Relaxed structures from a DFT study of rutile GeO2 (P42/mnm) with Sn on 6.25% of the Ge sites (2.2×10²¹ cm⁻³); periodic array of neutral dopants, at the undoped r2SCAN lattice

They can include metastable forms, forms that only their symmetry keeps from distorting, and reference structures, such as a clean host or a free molecule. Many lattices were held, and may come from another functional.

A doped cell (Ge15SnO32), relaxed in r2SCAN on the undoped crystal's lattice:
{"group": "Fmmm", "cell": {"a": 11.48, "b": 12.478, "c": 12.478}, "sites": [["Ge", "4b", 0, 0, 0.5], ["Ge", "8c", 0, 0.25, 0.25], ["Ge", "8f", 0.25, 0.25, 0.25], ["Ge", "8g", 0.2464, 0, 0.5], ["Ge", "16n", 0.1261, 0, 0.251], ["Ge", "16o", 0.1255, 0.2463, 0.5], ["O", "8h", 0, 0.1495, 0.5], ["O", "8h", 0, 0.1611, 0], ["O", "16k", 0.25, 0.098, 0.25], ["O", "16m", 0, 0.0967, 0.2474], ["O", "16n", 0.1237, 0, 0.4026], ["O", "16n", 0.1349, 0, 0.101], ["O", "16o", 0.2493, 0.153, 0], ["O", "32p", 0.1249, 0.2485, 0.3472], ["Sn", "4a", 0, 0, 0]]}
